* Pb2FeNbO6 (P4/mmm): PBEsol volume 12 Å³ per atom
* Ni (Fm-3m): LDA volume 10 Å³ per atom [measured: volume = 10.94 Å³/atom (diffraction)]
* NbMnP2 (P-3m1): PET-OMat-S (machine-learned potential) volume 15 Å³ per atom
* Ge2PbC3 (P3m1), -0.75% [0001] uniaxial strain: PBEsol volume 14 Å³ per atom
* SnGe (C2/m), +1.5% biaxial strain in the (010) plane: GFN1-xTB (tight binding) volume 20 Å³ per atom
* ordered Ga0.5Al0.5N (P3m1), -0.75% equibiaxial strain in (11-20): PBE volume 11 Å³ per atom
* AlBNSb (Cm), -2.25% [010] uniaxial strain: vdW-DF-cx volume 16 Å³ per atom
* Al2Mo (I4/mmm): r²SCAN+rVV10 volume 15 Å³ per atom